[DFT-HSE06] Au2In7Sn in P1 (remark: doubtful): density of states N(E) averaged over approximately E_F ± 0.4 eV = 0.327 states/eV per atom, excess enthalpy over a mechanical mixture of Ccce AuSn4 and Ccce AuIn4 = -7.162 meV atom⁻¹
[vdW-DF3-opt2] tin telluride in P63mc, #186: density of states N(E) averaged over approximately E_F ± 0.2 eV = 0.058 states/eV per atom
[WC] SnRhBaGe2 in I4mm, #107 (remark: doubtful: it includes the strain energy of another functional's geometry): E_f = -0.6 eV/atom
[DFT-r2SCAN] Hf2CdCaO6 in Imm2, #44 (remark: without LO-TO splitting): highest phonon wavenumber at q = 0 (without LO–TO splitting) = 803 1/cm
[r²SCAN+D3(BJ)] infinite-layer CuCaO2: E_f = -2.0 eV/atom
[DFT-PBEsol] AlGa3SeS5 in Cm, #8: m_h* (harmonic average over directions) = 0.858 mₑ
[DFT-r2SCAN] sodium niobate in P4mm, #99: strong optical absorption onset E_onset at 10 μm⁻¹ = 3.885 eV, reflectance (589 nm) = 15.94 %, RI at 589 nm = 2.329, optical extinction coefficient at a wavelength of 589 nm = 0.000, RI at 193 nm = 1.084, optical extinction coefficient at a wavelength of 193 nm = 1.371
[DFT-r2SCAN] ZrLaBa2O6 in C2/m, #12, -0.8% axial strain in the [010] direction: density of states N(E) averaged over approximately E_F ± 0.2 eV = 1.039 states/eV per atom, energy difference ΔE with respect to the unstrained lattice = 0.384 meV atom⁻¹, uniaxial stress (+ tensile, − compressive) = -1.024 GPa
[DFT-r2SCAN] manganese sulfide in Cmc21, #36: net magnetization = 0.0 μB/atom
[OFR2] tetragonal calcium tungstate, -1.5% axial strain in the [001] direction: volume per atom = 13 Å3/atom [experiment: unstrained CaWO4 (I41/a): volume = 13.04 Å³/atom (298 K, diffraction)]
[GW (G0W0 from HSE06)] Zr3SSe5 in P3m1, #156, at a pressure of 4 GPa: theoretical direct band gap = 1.581 eV
[DFT-PBEsol] Co3Fe2Mn in P4/mmm, #123, (110) in-plane biaxial strain of +2.4%, no out-of-plane cell relaxation: lowest zone-center optical phonon frequency (negative if imaginary) = 138.3 1/cm
[DFT-HSE06] Ta4Ni2S7O5 in Amm2, #38 (remark: doubtful): volume per atom = 19 Å3/atom
[DFT-PBEsol] SrCaZn2Sn2 in P3m1: volume per atom = 24 Å3/atom
[DFT-r2SCAN] V2Pd in Fmmm: E_f = -0.2 eV/atom
[DFT-HSE06] InTaTiC in P-6m2, #187, same cell size and shape as TiVInC: density of states N(E) averaged over approximately E_F ± 0.2 eV = 0.272 states/eV per atom
[DFT (LDA)] Co6Zn3Si2Ge in Cmmm: density of states N(E) averaged over approximately E_F ± 0.4 eV = 0.569 states/eV per atom
[MACE-MPA-0 (machine-learned potential)] SnLaSbSe6 in P312, #149: bulk elastic modulus = 47 GPa
[PET-OMAD-S (machine-learned potential)] Al3Ag2LiTe6 in P31m, #157: volume per atom = 26 Å3/atom
[DFT-HSE06] Ti3Pt3SnSi2 in Imm2: theoretical E_g = 1.6 eV
[TM] CuIr2Ta in I4/mmm, #139 (remark: doubtful: it includes the strain energy of another functional's geometry): E_f = -0.4 eV/atom
[HSE03+SOC] ZrTiZnGa in I-4m2: density of states N(E) averaged over approximately E_F ± 0.2 eV = 0.677 states/eV per atom, average band velocity magnitude at E_F = 3.510 10⁵ m/s
[DFT-PBEsol] Ca4O3F2 in C2/m, #12 (remark: doubtful): m_h* (harmonic average over directions) = 1.593 mₑ
[DFT-PBEsol] Cs2TeCl4I2 in I4/m, #87: Debye temperature from elastic constants = 111.6 K
[WC] Cd8S7O in P3m1, #156: m_h* (harmonic average over directions) = 0.282 mₑ, excess enthalpy over a mechanical mixture of P63mc CdS and P63mc CdO = 18.86 meV atom⁻¹
[MACE-MPA-0 (machine-learned potential)] Pt3Al in Pm-3m, -2.25% uniaxial strain along [111]: lowest zone-center optical phonon frequency (negative if imaginary) = 90.18 1/cm
[WC] AuBa4 in Pm-3m, #221: volume per atom = 53 Å3/atom
[PBE0] spinel cadmium indate, +1% [001] uniaxial strain, lateral dimensions fixed: lowest zone-center optical phonon frequency (negative if imaginary) = 90.09 1/cm
[DFT-r2SCAN] ZnGeSe3 in R-3, #148: theoretical direct band gap = 0.383 eV
[DFT-PBEsol] Rh4SrP3 in P4/mmm, #123: lowest zone-center optical phonon frequency (negative if imaginary) = 77.68 1/cm, phonon contribution to the basal-plane electrical resistivity at 300 K = 18.46 μΩ cm, phonon-limited electrical resistivity ρ_c at 300 K = 39.48 μΩ cm, λ_e-ph = 0.328, electron mean free path (EMFP) at 300 K = 8.621 nm
[DFT-r2SCAN] Ti6MoWGe4 in C2/m: ⟨d⟩ from the W site to its 12 NNs = 2.803 Å
[SevenNet-l3i5 (machine-learned potential)] Pt2NiAl3 in R3m, +1% biaxial strain in the (11-20) plane, other dimensions held (remark: without LO-TO splitting): highest phonon wavenumber at q = 0 (without LO–TO splitting) = 284 1/cm